r2SCAN+rVV10 predicts that rhombohedral SnPb3O6 in R3 has a Hill shear modulus of 26.30 GPa, an E_Hill of 67.77 GPa, a C11 of 156.3 GPa, a C12 of 77.38 GPa and a C13 of 39.78 GPa.

MACE-MPA-0 (machine-learned potential) predicts that monoclinic Sb2Se in C2/m (remark: doubtful: it relaxed to a cell whose proportions differ from the given one's by over 8%) has a Hill shear modulus of 5.50 GPa, an E_Hill of 14.30 GPa, a Poisson's ratio ν_H in the Hill approximation of 0.301, an aggregate compressional wave velocity V_P of 1.936 km s⁻¹, a polycrystalline transverse sound velocity of 1.034 km s⁻¹ and a Debye temperature derived from elastic moduli of 105.4 K.

r²SCAN predicts that NiAl in P213 (remark: doubtful) has a Hill shear modulus of 92.47 GPa, an E_Hill of 234.9 GPa, a Poisson's ratio ν_H in the Hill approximation of 0.270, an aggregate compressional wave velocity V_P of 7.034 km s⁻¹, a polycrystalline transverse sound velocity of 3.949 km s⁻¹ and a Debye temperature derived from elastic moduli of 571.5 K. When NiAl (Pm-3m) is measured, the shear modulus is 70 GPa (single crystal, aggregate average of measured single-crystal constants). When NiAl (CsCl type (B2), Pm-3m) is measured, the Poisson's ratio is 0.31. When NiAl (Pm-3m) is measured, the Young's modulus is 190 GPa.

GGA-PBEsol gives A-type Y2O3 a Hill shear modulus of 51.32 GPa, an E_Hill of 138.3 GPa, a C11 of 258.9 GPa, a C12 of 149.4 GPa and a C13 of 101.3 GPa. Measurements on Y2O3 (Ia-3) find a Young's modulus of 170 GPa (ceramic). Measurements on Y2O3 (cubic, Ia-3) find a shear modulus of 66.3 GPa.

SevenNet-l3i5 (machine-learned potential) predicts that tetragonal TiTa2Al2 in P4/mbm has a Hill shear modulus of 58.06 GPa, an E_Hill of 154.8 GPa, a C11 of 211.1 GPa, a C12 of 112.3 GPa, a C13 of 140.7 GPa and a C33 of 184.6 GPa.

r2SCAN+rVV10 predicts that triclinic C20H8I2Mn2O8S2 in P-1 has a Hill shear modulus of 5.77 GPa, an E_Hill of 14.98 GPa and a Poisson's ratio ν_H in the Hill approximation of 0.298.

PET-OMAD-S (machine-learned potential) predicts that monoclinic Pb2SiGe2 in Cm has a Hill shear modulus of 18.24 GPa, an E_Hill of 48.26 GPa, a Poisson's ratio ν_H in the Hill approximation of 0.323, an aggregate compressional wave velocity V_P of 3.192 km s⁻¹, a polycrystalline transverse sound velocity of 1.633 km s⁻¹ and a Debye temperature derived from elastic moduli of 178.2 K.

PET-MAD-S 1.6 (machine-learned potential) gives rhombohedral HfWTi3C5 in R3m a Hill shear modulus of 169.1 GPa, an E_Hill of 409.9 GPa, a C11 of 461.4 GPa, a C12 of 119.4 GPa, a C13 of 137.1 GPa and a C33 of 425.2 GPa.

SevenNet-l3i5+D3(BJ) (machine-learned potential) gives VNO2F6 in C2/m (remark: doubtful: it relaxed to a cell whose proportions differ from the given one's by over 8%) a Hill shear modulus of 6.66 GPa, an E_Hill of 16.97 GPa and a Poisson's ratio ν_H in the Hill approximation of 0.273.

MACE-MPA-0 (machine-learned potential) gives cubic CsHgCl3 in Pm-3m (at the lattice parameters of CsPbCl3) a Hill shear modulus of 3.61 GPa, an E_Hill of 9.62 GPa, a C11 of 10.54 GPa, a C12 of 9.18 GPa, a Poisson's ratio ν_H in the Hill approximation of 0.334 and an aggregate compressional wave velocity V_P of 1.940 km s⁻¹.

GGA-PBEsol predicts that cubic RaO in Fm-3m has a Hill shear modulus of 32.62 GPa, an E_Hill of 84.68 GPa, a C11 of 121.2 GPa, a C12 of 44.11 GPa and a C44 of 29.19 GPa.

r²SCAN gives tetragonal CaIn2Se4 in P-42m a Hill shear modulus of 6.73 GPa, an E_Hill of 18.72 GPa, a C11 of 38.07 GPa, a C12 of 34.75 GPa and a C13 of 19.53 GPa.

r²SCAN gives Ag2MnGeSe4 in I-42m a Hill shear modulus of 14.10 GPa, an E_Hill of 38.89 GPa, a C11 of 64.00 GPa, a C12 of 48.58 GPa, a C13 of 46.86 GPa and a C33 of 70.35 GPa.

MACE-MPA-0 (machine-learned potential) gives tetragonal HfZrPt12In2 in I4/mmm a Hill shear modulus of 78.71 GPa, an E_Hill of 210.1 GPa, a C11 of 335.4 GPa, a C12 of 133.5 GPa, a C13 of 169.8 GPa and a C33 of 288.1 GPa.

GGA-PBEsol gives tetragonal LiHg2GaTe4 in I-4 a Hill shear modulus of 13.26 GPa, an E_Hill of 35.31 GPa, a C11 of 46.34 GPa, a C12 of 30.08 GPa and a C13 of 28.73 GPa.

PET-OMat-S (machine-learned potential) gives In3GaAs2Sb2 in Amm2 a Hill shear modulus of 22.88 GPa, an E_Hill of 58.63 GPa, a Poisson's ratio ν_H in the Hill approximation of 0.281, a Vickers hardness (empirical model) of 3.455 GPa, an aggregate compressional wave velocity V_P of 3.757 km s⁻¹ and a polycrystalline transverse sound velocity of 2.072 km s⁻¹.

SevenNet-l3i5 (machine-learned potential) gives hexagonal CaZnPH in P6_3mc a Hill shear modulus of 35.58 GPa, an E_Hill of 89.75 GPa, a C11 of 119.2 GPa, a C12 of 42.41 GPa, a C13 of 37.79 GPa and a C33 of 94.01 GPa.

MACE-MPA-0 (machine-learned potential) gives Mn2FePtCo2 in P4mm a Hill shear modulus of 68.78 GPa, an E_Hill of 183.2 GPa, a C11 of 233.3 GPa, a C12 of 134.8 GPa, a C13 of 172.1 GPa and a C33 of 216.1 GPa.

rigid-ion Morse (force field) predicts that Al4Si3GeO14 in R-3m has a Hill shear modulus of 79.30 GPa, an E_Hill of 214.6 GPa, a C11 of 405.6 GPa, a C12 of 298.1 GPa, a C13 of 168.8 GPa and a C33 of 255.3 GPa.

PET-OMat-S (machine-learned potential) predicts that FeRh4CuGa2 in P4/mmm has a Hill shear modulus of 75.31 GPa, an E_Hill of 199.5 GPa, a C11 of 310.9 GPa, a C12 of 100.7 GPa, a C13 of 157.5 GPa and a C33 of 251.2 GPa.

PBEsol+D3 predicts that rhombohedral InGaMgO4 in R3m has a Hill shear modulus of 57.34 GPa, an E_Hill of 153.0 GPa, a C11 of 231.5 GPa, a C12 of 133.7 GPa and a C13 of 106.0 GPa.

PET-MAD-S 1.6 (machine-learned potential) gives trigonal RaAs2O6 in P-31m a Hill shear modulus of 54.90 GPa, an E_Hill of 140.6 GPa, a C11 of 225.8 GPa, a C12 of 80.49 GPa, a C13 of 60.97 GPa and a C33 of 137.3 GPa.

r²SCAN predicts that tetragonal K3MnCl5 in I4/mcm has a Hill shear modulus of 9.02 GPa, an E_Hill of 22.85 GPa, a C11 of 24.27 GPa, a C12 of 8.82 GPa, a C13 of 13.67 GPa and a C33 of 27.50 GPa.

PET-OMat-S (machine-learned potential) gives Ta2NbPO10 in Cm a Hill shear modulus of 69.64 GPa, an E_Hill of 177.2 GPa, a Poisson's ratio ν_H in the Hill approximation of 0.272, an aggregate compressional wave velocity V_P of 5.881 km s⁻¹, a polycrystalline transverse sound velocity of 3.292 km s⁻¹ and a Debye temperature derived from elastic moduli of 477.6 K.

GGA-PBEsol predicts that alpha-NbO2 has a Hill shear modulus of 84.64 GPa, an E_Hill of 226.2 GPa, a C11 of 372.5 GPa, a C12 of 112.1 GPa and a C13 of 181.8 GPa. Measurements on NbO2 (I41/a) find a shear modulus of 97.19 GPa (tetragonal, 296 K, Hill average from single-crystal constants, ultrasonic pulse), a C11 of 433 GPa (low-temperature phase (distorted rutile), at low temperature), a C12 of 93 GPa (single crystal, 293 K) and a C13 of 171 GPa (low-temperature phase (distorted rutile), single crystal, low temperature).

PET-OMat-S (machine-learned potential) predicts that orthorhombic Sc2MnNi3 in Cmmm has a Hill shear modulus of 36.33 GPa, an E_Hill of 98.64 GPa, a Poisson's ratio ν_H in the Hill approximation of 0.358, an aggregate compressional wave velocity V_P of 5.180 km s⁻¹, a polycrystalline transverse sound velocity of 2.439 km s⁻¹ and a Debye temperature derived from elastic moduli of 334.8 K.

SevenNet-0 (machine-learned potential) gives tetragonal Cu2BiAlSe4 in I-42m a Hill shear modulus of 11.69 GPa, an E_Hill of 32.47 GPa, a C11 of 69.12 GPa, a C12 of 49.48 GPa, a C13 of 42.34 GPa and a C33 of 48.70 GPa.

MACE-MPA-0 (machine-learned potential) predicts that tetragonal WCo3CuAl3 in P4mm has a Hill shear modulus of 41.22 GPa, an E_Hill of 114.5 GPa, a C11 of 188.2 GPa, a C12 of 183.7 GPa, a C13 of 154.2 GPa and a C33 of 189.1 GPa.

GGA-PBEsol predicts that tetragonal Fe2CoPdNi4 in P4/mmm has a Hill shear modulus of 101.5 GPa, an E_Hill of 263.6 GPa, a C11 of 293.7 GPa, a C12 of 180.3 GPa, a C13 of 175.2 GPa and a C33 of 306.2 GPa.

PET-OMat-S (machine-learned potential) gives SrNiSn2Ge in I4mm a Hill shear modulus of 26.38 GPa, an E_Hill of 69.14 GPa, a C11 of 92.20 GPa, a C12 of 42.55 GPa, a C13 of 45.17 GPa and a C33 of 96.46 GPa.

MACE-MPA-0 (machine-learned potential) gives rhombohedral IrPdGe2Si2 in R-3m a Hill shear modulus of 16.82 GPa, an E_Hill of 48.50 GPa, a C11 of 165.3 GPa, a C12 of 135.0 GPa, a C13 of 121.5 GPa and a C33 of 161.6 GPa.

rVV10 predicts that tetragonal UNBr in P4/nmm has a Hill shear modulus of 27.07 GPa, an E_Hill of 67.70 GPa, a C11 of 150.9 GPa, a C12 of 49.58 GPa, a C13 of 24.30 GPa and a C33 of 32.20 GPa.